Zn4VTi(110) (space group P4/mmm), thickness t = 3.8 Å by PBEsol → surface energy per unit area 1.63 J/m²
Sn2Tl4La3 (space group C2/m) by r2SCAN → ΔH_f -0.59 eV atom⁻¹
Co3GaAl2In (space group C2/m) by vdW-DF2 → density of states within about 0.4 eV of the Fermi energy 0.552 states/eV per atom, spin polarisation in the vicinity of the Fermi level 3.55 %, maximum local spin moment 0.310 Bohr magnetons
MoRu2Ni (space group Imm2), (100) surface, 8.1 Å film by HISS+SOC → density of states within about 0.2 eV of the Fermi energy 0.651 states/eV per atom
Sc4GeS3 (space group I4/mmm) by SOGGA → density of states within about 0.2 eV of the Fermi energy 0.378 states/eV per atom
NbCoGe2(101) (space group P4/nmm), thickness t = 13.5 Å by LDA → density of states within about 0.2 eV of the Fermi energy 0.617 states/eV per atom
LaScGa6 (space group P4/mmm), neutral N interstitial, 32-atom cell, from the pure elements by LDA (remark: doubtful: it includes the strain energy of another functional's geometry) → energy of formation -0.35 eV
BaLa3 (space group P4/mmm), (110) surface, 7.9 Å film by HSE06 → density of states within about 0.2 eV of the Fermi energy 1.409 states/eV per atom
Ti4HfN4(001) (space group I4/m), thickness t = 8.4 Å by EV93 → work function 2.33 eV
Ga2Zn2MgBa (space group P-3m1), Li_Zn, on 1 of 18 sublattice sites by HSE06 → density of states within about 0.4 eV of the Fermi energy 0.389 states/eV per atom
Al3GaIn2P6 (space group Pm), Ge_In (site 2 of 2), on 1 of 4 sublattice sites by r2SCAN → ΔE_sub 1.41 eV
AlAu(110) (space group P4/nmm), thickness t = 10.0 Å by LDA (remark: doubtful: it includes the strain energy of another functional's geometry) → surface energy per unit area 0.76 J/m²
Li2K2SSe (space group P4mm), As_S, on 1 of 4 sublattice sites by AM05 (remark: doubtful: it includes the strain energy of another functional's geometry) → ΔE_sub 3.08 eV
Y6Ge2SbSe3 (space group P-1), neutral Sb_Y (next to 1 Ge, 2 Sb and 3 Se), 36-atom supercell, referenced to the pure elements by LDA (remark: doubtful: it includes the strain energy of another functional's geometry) → energy of formation 3.10 eV
m-ZrO2 by PBEsol → V/N 11.6 Å³/atom [experimental value: volume 11.72 Å³/atom (diffraction)]
MgCdSn2O6 (space group R3) by r2SCAN → ΔH_f -2.00 eV atom⁻¹